MACE-MPA-0 (machine-learned potential) run on TlAlPAs (P3m1) finished: lowest optical phonon at the zone centre (negative if imaginary) = 62.96 cm⁻¹
DFT (PBEsol) run on Fe₂PtPdNi₄ (Pmmm), -1% isotropic strain within the (001) plane finished: density of states within about 0.2 eV of the Fermi level = 0.824 states/eV per atom, spin polarisation near the Fermi level = -60.75 %, largest spin moment on one atom = 2.968 μB, energy relative to the unstrained cell = 2.364 meV/atom, mean in-plane stress, positive in tension = -3.071 GPa
DFT (PBEsol) run on CaCo₂P₂ (I4/mmm) finished: density = 5.368 g/cm³, mean distance to the nearest neighbour = 2.360 Å, lattice constant a = 3.800 Å, lattice constant c = 9.422 Å, mean distance from the Co site to its 4 nearest neighbours = 2.212 Å; vs lab value: a = 3.851, c = 9.555 Å (2 K, neutron powder diffraction)
DFT (PBEsol) run on Cu₄O₂SeS (P2) finished: density of states within about 0.2 eV of the Fermi level = 0.431 states/eV per atom
DFT-LDA run on TiWN (P31m), +2.4% biaxial strain in (0001), no Poisson relaxation finished: computed band gap = 0.00 eV
DFT-LDA run on B₄N₃P (Imm2) (remark: doubtful) finished: hole mass (harmonic mean over directions) = 0.451 m_e
SevenNet-0 (machine-learned potential) run on AlTaO₄ (C2/c) finished: energy of formation = -2.88 eV/atom
PET-OMat-S+D3(BJ) (machine-learned potential) run on GaAlPSb (Pmm2), -1% isotropic strain within the (010) plane finished: lowest optical phonon at the zone centre (negative if imaginary) = 67.65 cm⁻¹
r2SCAN meta-GGA run on BaSrHfSnO₆ (P4/nmm) finished: hole mass (harmonic mean over directions) = 1.425 m_e, shear modulus (Hill average) = 104.9 GPa, Young's modulus (Hill average) = 260.4 GPa, elastic constant C11 = 301.5 GPa, elastic constant C12 = 110.3 GPa
PBE+D3 run on ordered Sn₀.₅Si₀.₅O₂ (F4̄3m), pressure: 2 GPa finished: mean electron mass = 0.46 m_e
DFT (PBEsol) run on SrPd₂Ge₂ (I4/mmm) finished: density of states within about 0.2 eV of the Fermi level = 0.557 states/eV per atom, Drude plasma energy (mean over directions) = 5.345 eV, Drude plasma energy (in the basal plane) = 5.228 eV, Drude plasma energy (along c) = 5.571 eV, resistivity times mean free path, ρλ (mean over directions) = 11.13 10⁻¹⁶ Ω m², resistivity times mean free path, ρλ (in the basal plane) = 10.85 10⁻¹⁶ Ω m²
PBE+D3(BJ) run on InAlNSb (P3m1) finished: bulk modulus = 69 GPa
DFT (PBE) run on ordered Hf₀.₅Zr₀.₅S₂, atomically thin sheet, at the lattice parameters of HfTiS₄ (remark: doubtful) finished: mean electron mass = 0.36 m_e
SevenNet-0 (machine-learned potential) run on Na₂GaAlO₄ (Pc) finished: bulk modulus = 75 GPa
DFT (PBEsol) run on AlIn₄GaTe₃Se₃, atomically thin sheet, +0.75% in-plane biaxial strain finished: mean electron mass = 0.14 m_e
DFT (PBEsol) run on ordered Ga₀.₅Al₀.₅N (P3m1), -1.5% isotropic strain within the (0001) plane finished: lowest optical phonon at the zone centre (negative if imaginary) = 177.3 cm⁻¹